Calculated properties

Ag2AlGaTe4 (space group I-4) / GGA-PBEsol / reciprocal of the direction-averaged inverse hole effective mass 0.159 m_0 / VRH shear modulus G 17.83 GPa / Hill-averaged Young's modulus 47.76 GPa / highest phonon frequency at q = 0 for the cell used in the calculation 297.8 cm^-1 / enthalpy of mixing ΔH_mix from the I-42d end members AgGaTe2 and AgAlTe2 0.956 meV/atom / polycrystalline Poisson's ratio ν (Hill average) 0.340
Mg2SnSiN4 (space group I-4, No. 82), (1 0 0)-oriented surface, 11.8 Å film / LDA (remark: doubtful: it includes the strain energy of another functional's geometry) / surface energy γ 3.14 J m-2
alpha-cristobalite SiO2 (space group P41212), neutral Si vacancy, 24-atom cell, Si-rich / SevenNet-l3i5 (machine-learned potential) / defect formation enthalpy ΔH_f 15.84 eV
zinc-blende GaSb (space group F-43m), (110) surface, 8.6 Å film / GGA-PBEsol / average nearest-neighbor distance ⟨d_NN⟩ 2.638 Å / vertical distance between the film's topmost and bottommost nuclei 7.078 Å / shortest nearest-neighbor distance 2.627 Å
PdNiGe (space group P4/nmm, No. 129), neutral point defect v_{Pd}, 24-atom cell / GGA-PBE / average outward movement of the atoms coordinating the defect site -0.017 Å / largest displacement of a host atom 0.091 Å
1T-titanium diselenide (space group P-3m1, No. 164), two-dimensional crystal, 3 layers / vdW-DF / E_vac − E_F 5.40 eV
Rb6PAs (space group P-6m2), neutral Rb vacancy (next to 3 As, 1 P and 7 Rb), 24-atom cell / GGA-PBE / electronic density of states near the Fermi level (within about 0.4 eV) 0.367 states/eV per atom
SrCu2B2O6 (space group I4/mcm, No. 140) / GGA-PBE (remark: not the ground state) / volume 13.0 Å³ per atom; vs measured: volume = 12.25 Å³/atom (diffraction)
YScAl2N4 (space group I-4m2) / LDA / calculated density 4.762 g cm⁻³ / average nearest-neighbor distance ⟨d_NN⟩ 2.024 Å / length of lattice vector a 4.503 Å / c lattice constant 8.387 Å / mean nearest-neighbour (NN) distance of scandium for a coordination number of 6 2.240 Å / mean nearest-neighbour (NN) distance of aluminum for a coordination number of 6 2.156 Å
TiAl2 (space group I41/amd), (001) surface, 12.1 Å film / GGA-PBE / density of states at the Fermi energy 0.397 states/eV per atom
AgCuAl (space group P3m1), neutral Al vacancy, 27-atom cell / GGA-PBEsol (remark: doubtful: the k-mesh, or the interpolation on it, may be too coarse) / electronic density of states near the Fermi level (within about 0.4 eV) 0.339 states/eV per atom
Li2Si (space group R-3m, No. 166), (11-20)-oriented surface, 6.5 Å film / r²SCAN / electronic density of states near the Fermi level (within about 0.2 eV) 0.240 states/eV per atom